Calculated properties

Within PBEsol, Cs₂CuNbSe₄ [Fddd] is found to have a volume of 32.5 Å³/atom. Experimentally, it has a volume of 33.39 Å³/atom (293 K, diffraction).
WC-type WN was studied in PET-OMAD-S (machine-learned potential), where its volume equals 10.1 Å³/atom. As measured, it has a volume of 10.23 Å³/atom (diffraction).
Within r2SCAN, KNa5Sb2 [P3m1] is found to have a volume of 31.3 Å³/atom.
Within LDA, NiAl [R3̄m] is found to have a volume of 11.4 Å³/atom. Experimentally, NiAl (Pm-3m) has a volume of 11.96 Å³/atom (diffraction).
Within rigid-ion Morse (force field), Sr2ZrSnO6 [C2/m] is found to have a volume of 13.7 Å³/atom.
Within LDA, CdHg₂Zn₂Te₅ [Cm] is found to have a volume of 30.5 Å³/atom.
wurtzite CdTe was studied in PBE, where its volume equals 35.9 Å³/atom. In experiments on CdTe (F-43m), the volume is 34.01 Å³/atom (diffraction).
ZrCl₄ [P2/c] was studied in PBE+D3(BJ), where its volume equals 27.6 Å³/atom. As measured, it has a volume of 27.82 Å³/atom (diffraction).
Within r2SCAN, AlSc₂InN₄ [P2/m] is found to have a volume of 11.0 Å³/atom.
rock-salt AlN was studied in CHGNet 0.3.0 (machine-learned potential), where its volume equals 8.4 Å³/atom. Experiment gives AlN (P63mc) a volume of 10.43 Å³/atom (diffraction).
V6As5P [P-62m] was studied in PET-OMat-S (machine-learned potential), where its volume equals 15.0 Å³/atom.
Within MACE-MPA-0 (machine-learned potential), Zn₄Te₂SeS [P4̄2m] is found to have a volume of 25.8 Å³/atom.
Within PET-OMat-S (machine-learned potential), CsSnI2Br perovskite [P4/mmm] is found to have a volume of 46.9 Å³/atom.
YB6 [Pm-3m] was studied in PBE, where its volume equals 9.8 Å³/atom.
Cd₂ZnTe₃ [P3m1] was studied in bond-order (force field), where its volume equals 31.8 Å³/atom.
Within PBE, Hf₂Ti₂CN [Cmmm] is found to have a volume of 14.4 Å³/atom.
Within PBEsol, SnGeSe4 [P21/c] is found to have a volume of 25.8 Å³/atom.
Within PBEsol, α′-CoFe is found to have a volume of 11.1 Å³/atom. As measured, it has a volume of 11.66 Å³/atom (diffraction).
Within PBEsol, Rb₂Sn₄Cl₅Br₅ [Cm] is found to have a volume of 29.2 Å³/atom.
Within PBEsol, CdAs₂ [I4₁22] is found to have a volume of 24.7 Å³/atom.
CsI₃ [Pnma] was studied in MACE-MPA-0 (machine-learned potential), where its volume equals 53.7 Å³/atom. As measured, it has a volume of 47.45 Å³/atom (diffraction).
Mg₂AgSn₂ [I4₁/amd] was studied in PET-OMat-S (machine-learned potential), where its volume equals 24.2 Å³/atom.
Within PBE, Ga₄PNAs₂ [Pm] is found to have a volume of 19.8 Å³/atom.
ScGa3In2N6 [Pm] was studied in PBEsol, where its volume equals 10.8 Å³/atom.